DFT results

Within rev-vdW-DF2, P_Se (site 2 of 2) in trigonal ordered WS₀.₅SeTe₀.₅ (P3m1, No. 156) (12.5% P doping) is found to have a calculated largest gap near E_F of 0.256 eV and a calculated HOMO-LUMO gap of 0.000 eV.
Within GGA-PBE, Cu2ZnSnS4 (I-42m) is found to have a calculated largest gap near E_F of 0.481 eV and a calculated HOMO-LUMO gap of 0.000 eV.
tetragonal ordered Mg₀.₅Cd₀.₂₅Zn₀.₂₅O (P4/mmm, No. 123) was studied in PBE+D3, where its calculated largest gap near E_F equals 0.332 eV and its calculated HOMO-LUMO gap equals 0.332 eV.
rhombohedral ordered Ge₁.₅Si₁.₅N₄ (R3, No. 146) was studied in PBE0@PBE, where its calculated largest gap near E_F equals 5.340 eV and its calculated HOMO-LUMO gap equals 5.340 eV.
Neutral V_Al in AlN (supercell of 36 atoms) was studied in LAK, where its calculated largest gap near E_F equals 3.649 eV and its calculated HOMO-LUMO gap equals 0.684 eV. When undoped AlN (wurtzite, P63mc) is measured, the band gap is 6.28 eV (300 K).
Within GGA-PBE, Ge_P (site 1 of 2) in triclinic ordered Ba₀.₅Sr₀.₅Cd₂P₂ (P-1, No. 2) (on 1 of 12 sublattice sites) is found to have a calculated largest gap near E_F of 0.440 eV and a calculated HOMO-LUMO gap of 0.000 eV.
Within r²SCAN, SnSi5C6 (P31m) is found to have a calculated largest gap near E_F of 2.806 eV and a calculated HOMO-LUMO gap of 2.806 eV.
Neutral V_Te in trigonal ordered WSe₁.₅Te₀.₅ (P3m1, No. 156) (supercell of 24 atoms) was studied in HSE06@PBE, where its calculated largest gap near E_F equals 1.109 eV and its calculated HOMO-LUMO gap equals 1.109 eV.
Within GGA-PBEsol, Zn_Al in trigonal ordered AgGa₀.₅Al₀.₅O₂ (P-3m1, No. 164) (on 1 of 4 sublattice sites) is found to have a calculated largest gap near E_F of 0.774 eV and a calculated HOMO-LUMO gap of 0.000 eV.
Within PBE0, a neutral S interstitial in Cd2ZnSSe2 (I-4m2) (30-atom cell) is found to have a calculated largest gap near E_F of 2.393 eV and a calculated HOMO-LUMO gap of 2.393 eV.
Neutral V_Ta in tetragonal Ba₂AlTaO₆ (P4/mmm, No. 123) (supercell of 40 atoms) was studied in GGA-PBE, where its calculated largest gap near E_F equals 2.789 eV and its calculated HOMO-LUMO gap equals 0.000 eV.
Neutral V_Zn in orthorhombic MgZnSiO₄ (I2₁2₁2₁, No. 24) (supercell of 28 atoms) was studied in GGA-PBEsol, where its calculated largest gap near E_F equals 3.580 eV and its calculated HOMO-LUMO gap equals 0.000 eV.
Within r²SCAN0, orthorhombic ordered Hf₀.₅Ti₀.₅O₂ (Pmma, No. 51) is found to have a calculated largest gap near E_F of 4.604 eV and a calculated HOMO-LUMO gap of 4.604 eV. Experiment gives Hf0.5Ti0.5O2 (orthorhombic, Pbcn) an optical gap of 3.42 eV (film, as deposited, indirect allowed transition, XPS Hf:Ti 0.48:0.52, optical absorption).
Within vdW-DF2, cubic YF₃ (Pm-3m, No. 221) is found to have a calculated largest gap near E_F of 6.962 eV and a calculated HOMO-LUMO gap of 6.962 eV.
tetragonal Sr₃Ti₂SnO₉ (P4/mmm, No. 123) was studied in PBEsol+U, where its calculated largest gap near E_F equals 2.103 eV and its calculated HOMO-LUMO gap equals 2.103 eV.
A neutral O interstitial in Zn4GeSiO8 (I-4) (42-atom cell) was studied in HSE06@PBE, where its calculated largest gap near E_F equals 3.642 eV and its calculated HOMO-LUMO gap equals 3.642 eV.
Neutral Co_P in tetragonal LiCoPO₄ (I-4, No. 82) (supercell of 35 atoms) was studied in GGA-PBEsol (remark: doubtful), where its calculated largest gap near E_F equals 0.328 eV and its calculated HOMO-LUMO gap equals 0.106 eV. In the lab, undoped LiCoPO4 (Pnma) shows an optical gap of 4.6 eV (powder, main absorption edge in diffuse reflectance).
Within PBE0@PBE, GaN is found to have a calculated largest gap near E_F of 3.575 eV and a calculated HOMO-LUMO gap of 3.575 eV. In experiments on it, the band gap is 3.44 eV (wurtzite, 300 K).
Te_I in a sheet of MgI₂ (on 1 of 24 sublattice sites) was studied in GGA-PBEsol, where its calculated largest gap near E_F equals 3.295 eV and its calculated HOMO-LUMO gap equals 0.000 eV.
Within HSE06@PBE, hexagonal CdS (P6₃mc, No. 186) is found to have a calculated largest gap near E_F of 1.929 eV and a calculated HOMO-LUMO gap of 1.929 eV. In the lab, CdS (wurtzite, zincblende) shows a band gap of 2.42 eV (300 K, direct).
Within PBE+D3, trigonal Mg₂AsCl (P3m1, No. 156) (-1.2% biaxial strain in the (0001) plane, indexed on the ordered cell) is found to have a calculated largest gap near E_F of 1.339 eV and a calculated HOMO-LUMO gap of 1.339 eV.
Within GGA-PBE, neutral Oᵢ in tetragonal Pb₃STe₂ (I4/mmm, No. 139) (supercell of 30 atoms) is found to have a calculated largest gap near E_F of 0.620 eV and a calculated HOMO-LUMO gap of 0.000 eV.
Within vdW-DF-cx, In2AlPAs2 (Cm) is found to have a calculated largest gap near E_F of 0.516 eV and a calculated HOMO-LUMO gap of 0.516 eV.
Within WC, neutral V_S in 2H-LiNbS₂ (supercell of 32 atoms) is found to have a calculated largest gap near E_F of 0.415 eV and a calculated HOMO-LUMO gap of 0.415 eV.
Neutral V_O (site 5 of 5) in monoclinic Cd₂SiMoO₇ (Cm, No. 8) (supercell of 33 atoms) was studied in HSE06@PBE, where its calculated largest gap near E_F equals 2.240 eV and its calculated HOMO-LUMO gap equals 2.240 eV.
Within GGA-PBE, neutral V_N (next to 4 Al) in trigonal GaAl₂N₃ (P3m1, No. 156) (supercell of 24 atoms) (remark: doubtful: the moment doesn't fit the electron count, so bands are partly filled on this k-mesh) is found to have a calculated largest gap near E_F of 1.946 eV and a calculated HOMO-LUMO gap of 0.000 eV. Experiment gives GaAl2N3 (alloy, P63mc) a band gap of 4.87 eV (film, optical transmittance and reflectance).
wurtzite SiC was studied in PBE+D3(BJ), where its calculated largest gap near E_F equals 2.302 eV and its calculated HOMO-LUMO gap equals 2.302 eV. Measurements on SiC (P63mc) find a band gap of 3.33 eV (2H).
Within PBE0@PBE, monoclinic ordered In₀.₇₅Al₀.₂₅N (Pm, No. 6) is found to have a calculated largest gap near E_F of 1.965 eV and a calculated HOMO-LUMO gap of 1.965 eV.
Within GGA-PBE, neutral V_Pt in a sheet of PtSe₂ (supercell of 36 atoms) is found to have a calculated largest gap near E_F of 0.462 eV and a calculated HOMO-LUMO gap of 0.462 eV.
Neutral Laᵢ in monoclinic La₂LuYO₆ (Pm, No. 6) (supercell of 30 atoms) was studied in GGA-PBEsol, where its calculated largest gap near E_F equals 2.988 eV and its calculated HOMO-LUMO gap equals 0.000 eV.
Within HSE06@PBE, orthorhombic Ta₂O₅ (Pbam, No. 55) is found to have a calculated largest gap near E_F of 4.870 eV and a calculated HOMO-LUMO gap of 4.870 eV. In experiments on Ta2O5 (phase not stated), the band gap is 4.0 eV (approximate).
Neutral V_F in cubic RbCaF₃ (Pm-3m, No. 221) (supercell of 40 atoms) was studied in LDA (remark: doubtful: a missing or small moment may come from starting with too little spin, or none), where its calculated largest gap near E_F equals 5.356 eV and its calculated HOMO-LUMO gap equals 0.000 eV. In experiments on undoped RbCaF3 (Pm-3m), the band gap is 10.9 eV.